Calculated properties

SCAN gives PtS8VW2 [P3m1] (under 1 GPa) a magnetic moment of 0.06 μB/atom.
r2SCAN gives ordered Mg0.25Cd0.25Zn0.5S [Amm2] ((010) plane strained biaxially by +1.2%) a hole effective mass (harmonic mean over directions) of 0.474 mₑ, an energy relative to the unstrained structure of 2.129 meV/atom and a mean in-plane stress σ_∥ (positive = tensile) of 1.427 GPa.
PET-MAD-S 1.6 (machine-learned potential) gives La2PbHfO6 [R-3] (+1.5% biaxial strain in the (0001) plane) a cell volume per atom of 16.4 A^3/atom.
PBE+D3(BJ)-ATM gives rock-salt TiN [Fm-3m] (-1% uniaxial strain along [001]) a cell volume per atom of 9.3 A^3/atom. Measurements on unstrained TiN (Fm-3m) find a volume of 9.51 Å³/atom (diffraction).
MACE-MPA-0 (machine-learned potential) predicts that MgBe2As2 [P-3m1] has a G_H of 38.32 GPa, a Hill-averaged Young's modulus of 99.32 GPa, an elastic stiffness constant C11 of 156.1 GPa, an elastic stiffness constant C12 of 54.69 GPa, an elastic stiffness constant C13 of 39.40 GPa and an elastic stiffness constant C33 of 151.5 GPa.
RPBE predicts that Al2CaHfO6 [P4/mmm] has a computed E_g^dir of 2.969 eV.
r2SCAN+D3(BJ) predicts that B1 InSe (remark: doubtful: it includes the strain energy of another functional's geometry) has a relative energy E_rel (reference: P63/mmc structure) of 101.7 meV/atom.
LDA predicts that RbAlSiO4 [P63] (remark: doubtful: it includes the strain energy of another functional's geometry) has an E_form of -3.08 eV/atom.